zinc blende AlP by PET-OMat (a learned potential that was trained on PBE), at its own relaxed structure and not DFT's → V/N 21 Å^3/atom
monoclinic KCu3S2 (C2/m) by rev-vdW-DF2 → V/N 18 Å^3/atom [expt.: volume 18.23 Å³/atom (diffraction)]
hexagonal Laves phase LaOs2 by MS2 → V/N 19 Å^3/atom [expt.: LaOs2 (Fd-3m): volume 19.29 Å³/atom (diffraction)]
hexagonal Lu (P63/mmc) by PBE0 → V/N 30 Å^3/atom [expt.: volume 29.50 Å³/atom (diffraction)]
chalcanthite (CuSO4·5H2O) by HSEsol → V/N 8 Å^3/atom [expt.: volume 8.54 Å³/atom (100 K, diffraction)]
tetragonal CdMoTeO6 (P-421m) by RPBE (remark: it relaxed far from the starting structure) → V/N 17 Å^3/atom [expt.: volume 14.05 Å³/atom (diffraction)]
CeOs4P12 (Im-3) by PBEsol, at 300 K with vibrations, on the crystal relaxed again in that → V/N 15 Å^3/atom
Tl2Cu2SnS4 (Ibam) by r2SCAN meta-GGA → V/N 23 Å^3/atom [expt.: volume 22.58 Å³/atom (175 K, diffraction)]
claudetite (As2O3) (P21/c) by vdW-DF2 → V/N 18 Å^3/atom [expt.: volume 15.41 Å³/atom (diffraction)]
tetragonal Sc2Co (I4/mcm) by AM05 → V/N 18 Å^3/atom [expt.: volume 19.04 Å³/atom (diffraction)]
tetragonal spinel LiZnNbO4 (P4322) by B3LYP → V/N 11 Å^3/atom [expt.: volume 11.09 Å³/atom (diffraction)]
rock salt EuSe (Fm-3m) by HSEsol → V/N 29 Å^3/atom [expt.: volume 29.66 Å³/atom (diffraction)]
CePt (Cmcm) by revPBE+D3 → V/N 22 Å^3/atom [expt.: volume 23.78 Å³/atom (diffraction)]
wurtzite-stannite Cu2MgSiS4 by MS2 → V/N 19 Å^3/atom [expt.: volume 18.83 Å³/atom (293 K, diffraction)]
orthorhombic YCu2 (Imma) by r2SCAN meta-GGA → V/N 18 Å^3/atom [expt.: volume 18.07 Å³/atom (diffraction)]
cubic AuGa2 (Fm-3m) by vdW-DF3-opt2 → V/N 20 Å^3/atom [expt.: volume 18.57 Å³/atom (diffraction)]